DFT results

Li2TaNbO6 [R3] was studied in PBE, where its hole mass (harmonic mean over directions) equals 1.918 m_e.
Within PBE, RhAl4 [R-3m, no. 166] is found to have a volume of 15.7 Å³/atom.
Within PET-OMat-S (machine-learned potential), KCuH3 [Pm-3m, no. 221] (with the lattice vectors of KCrH3) is found to have a lowest optical phonon at the zone centre (negative if imaginary) of 116.8 cm⁻¹.
Within PBEsol, C11b NbSi2 is found to have a density of 5.705 g/cm³, a mean distance to the nearest neighbour of 2.669 Å, a lattice constant a of 3.254 Å, a lattice constant c of 8.196 Å and a mean distance from the Nb site to its 10 nearest neighbours of 2.690 Å. Measurements on NbSi2 (P6222) find a density of 5.7 g/cm³ (X-ray).
Within PBE, Sr2HfSnO6 [Fm-3m, no. 225] (remark: doubtful) is found to have a hole mass (harmonic mean over directions) of 1.234 m_e.
Li2Fe2PAs [P4mm] (+1% biaxial strain in the (110) plane) was studied in PBEsol, where its volume equals 13.9 Å³/atom.
Within PBEsol, KI [Pm-3m, no. 221] (ε_biax = +1.6% in the (110) plane) is found to have a volume of 38.6 Å³/atom. Experiment gives unstrained KI (Fm-3m) a volume of 44.09 Å³/atom (diffraction).
Within PBEsol, Be12Ta [I4/mmm, no. 139] is found to have a volume of 8.6 Å³/atom.
Within r2SCAN, Na6SbPTe8 [Amm2, no. 38] is found to have an energy of formation of -0.64 eV/atom.
CsMn2P2 [I4/mmm, no. 139] (+1.6% biaxial strain parallel to (001), zero out-of-plane strain) was studied in LDA, where its net moment equals 0.72 μB/atom.
Within PET-MAD-S 1.6 (machine-learned potential), α-Li2O (ε_biax = +1.2% in the (110) plane) is found to have a volume of 8.1 Å³/atom. As measured, unstrained Li2O (Fm-3m) has a volume of 8.23 Å³/atom (diffraction).
Sc2GaAlSe6 [R3] was studied in PBEsol, where its elastic Debye temperature equals 291.5 K.
Within PBEsol, Y [P63/mmc] (at 6 GPa) is found to have a lattice constant a of 3.437 Å, a lattice constant c of 5.404 Å, a density of 5.340 g/cm³, a mean distance to the nearest neighbour of 3.352 Å and a shortest distance from Y to another atom of 3.352 Å. In the lab, Y (hcp, P63/mmc) at ambient pressure shows a density of 4.47 g/cm³ (298 K).
cubic perovskite GeTiO3 was studied in PBE, where its energy of formation equals -1.98 eV/atom.
Within PBEsol, WSi2 [P6/mmm, no. 191] (remark: doubtful) is found to have a mean Fermi velocity of 7.478 10⁵ m/s.
Within rev-vdW-DF2, Ge2Ga2S5 [P-3m1] is found to have an energy of formation of -0.51 eV/atom.